calcium molybdate [I41/a, No. 88], at 16 gigapascals by r2SCAN → elastic tensor component C33 219.4 GPa, elastic tensor component C44 50.50 GPa, Poisson's ratio ν_H in the Hill approximation 0.383, polycrystalline P-wave velocity 6.537 km s⁻¹, polycrystalline transverse sound velocity 2.843 km s⁻¹, elastic Debye temperature θ_D 425.3 K [experimental value: CaMoO4 (I41/a) at ambient pressure: C33 = 126 GPa (single crystal, 293 K), transverse speed of sound = 3.06 km/s (293 K, Hill average from single-crystal elastic constants), Debye temperature = 432.8 K (298 K, from elastic constants, Hill average from single-crystal elastic constants, ultrasonic pulse); CaMoO4 (tetragonal 4/m, I41/a) at ambient pressure: C44 = 36.9 GPa (single crystal); CaMoO4 (tetragonal, I41/a) at ambient pressure: Poisson's ratio = 0.286 (single crystal, 298 K, Hill average of single-crystal constants, adiabatic, ultrasonic pulse), longitudinal speed of sound = 5.601 km/s (single crystal, 298 K, Hill average of single-crystal constants, adiabatic, ultrasonic pulse)]
MoRh8 [I4/mmm], -2% biaxial strain in the (001) plane by r2SCAN → average volume per atom 13.6 Å3/atom
LaCu [P63/mmc, No. 194] by r2SCAN → formation energy from the elements -0.12 eV/atom
Hf2Pt6B [Fm-3m, No. 225], in the unit cell of Ti2Pt6B by LDA → density of states N(E) averaged over approximately E_F ± 0.2 eV 1.050 states/eV per atom
BaRh3Zn2 [P6/mmm, No. 191], -3.6% equibiaxial strain in (0001), other strain components zero by r2SCAN → strain energy 42.55 meV per atom, mean in-plane stress σ_∥ (positive = tensile) -11.54 GPa
NaBeSb [P4/nmm, No. 129] by MS2 (remark: doubtful: it includes the strain energy of another functional's geometry) → formation energy from the elements -0.18 eV/atom
Sb3AuO6 [P2/m] by r2SCAN → electron effective mass 0.90 mₑ
CdSbAs [P3m1] by r2SCAN (remark: without LO-TO splitting) → highest optical phonon frequency at Γ 167 cm-1
ScCuHfSe4 [Imma, No. 74] by PBEsol0 → computed E_g (direct) 1.202 eV
C8H6N2O2S4 [P-1, No. 2] by HSE06+D3 → cell length a 4.817 Å, unit cell dimension b 5.550 Å, unit cell dimension c 10.78 Å, density 1.719 g/cc, ⟨d_NN⟩ 1.292 Å, d_min(N–first shell) 1.363 Å [experimental value: a = 4.733, b = 5.627, c = 10.879 Å (single crystal, 298 K, single-crystal X-ray diffraction, on the paper's own axes)]
TlYbSe2 [P63/mmc, No. 194] by HSE06 (remark: 4f levels left out) → computed E_g (direct) 2.770 eV
cuprous oxide [Pn-3m, No. 224], shear strain of +6.75% between the [110] and [001] directions by PBEsol → directionally averaged hole effective mass (harmonic mean) 0.321 mₑ, strain energy 0.800 meV per atom, shearing stress 0.347 GPa [experimental value: unstrained Cu2O (Pn-3m): hole mass = 0.7 m_e]
ZrPdAuTl [F-43m, No. 216] by PBEsol → density of states N(E) averaged over approximately E_F ± 0.2 eV 0.416 states/eV per atom, ⟨v_F⟩ 6.152 10⁵ m/s
Co2Cu2GaSb [P-6m2] by MACE-MPA-0 (machine-learned potential) → softest optical mode frequency at q = 0 (negative if unstable) -82.83 cm-1
CaGeC2O6 [R-3], on the lattice of CaSnC2O6 by PBEsol → computed E_g (direct) 3.638 eV
MgVSbO6 [Cm, No. 8] by LDA+U → average volume per atom 11.4 Å3/atom